Computed values

Within r2SCAN, a (001)-oriented tetragonal Ba2VO4 surface (I4/mmm, No. 139) (6.6 Å film) is found to have a magnetic moment of 0.14 μ_B/atom.

Within r2SCAN, TiCo2Se3 (P21/m) is found to have a magnetic moment of 0.63 μ_B/atom.

a (001)-oriented cubic VW surface (Fd-3m, No. 227) (12.2 Å film) was studied in PBEsol, where its magnetic moment equals 0.27 μ_B/atom.

tetragonal Fe4PtPd2Ni3 (P4mm, No. 99) was studied in r2SCAN, where its magnetic moment equals 1.53 μ_B/atom.

a (0001)-oriented rhombohedral Ta2Co3Au2 surface (R-3m, No. 166) (13.3 Å film) was studied in r2SCAN (remark: doubtful), where its magnetic moment equals 0.31 μ_B/atom.

Within vdW-DF-cx, the (110) surface of RuIr4Co3 (P4/mmm) (5.6 Å film) is found to have a magnetic moment of 0.61 μ_B/atom.

Rb2RuI6 (Fm-3m) was studied in WC, where its magnetic moment equals 0.22 μ_B/atom.

a (10-10)-oriented hexagonal MoCo5 surface (P-62m, No. 189) (3.8 Å film) was studied in r2SCAN, where its magnetic moment equals 1.69 μ_B/atom.

The (010) surface of MgV2Se4 (C2/m) (5.1 Å film) was studied in PBEsol, where its magnetic moment equals 0.18 μ_B/atom.

Within PBEsol, a (110)-oriented orthorhombic Co6Ni3Cu surface (Amm2, No. 38) (7.6 Å film) is found to have a magnetic moment of 1.22 μ_B/atom.

In the lab, BaRuO3 (Pm-3m) shows a saturation moment per atom of 0.16 μB (3C cubic perovskite). Within LDA, 3C-BaRuO3 is found to have a magnetic moment of 0.21 μ_B/atom.

rhombohedral Mg3ZnV2O8 (R-3m, No. 166) was studied in HSE06, where its magnetic moment equals 0.14 μ_B/atom.

a (110)-oriented tetragonal Nb2MoCo surface (P4/mmm, No. 123) (6.7 Å film) was studied in r2SCAN, where its magnetic moment equals 0.31 μ_B/atom.

Within HISS, orthorhombic AgCuF3 (Pnma, No. 62) is found to have a magnetic moment of 0.20 μ_B/atom.

monoclinic ordered Mo0.5W0.5Ni4 (P2/m, No. 10) was studied in r2SCAN+rVV10, where its magnetic moment equals 0.50 μ_B/atom.

Within r2SCAN, a (001)-oriented monoclinic Tl2RuCl2Br4 surface (C2/m, No. 12) (11.7 Å film) is found to have a magnetic moment of 0.22 μ_B/atom.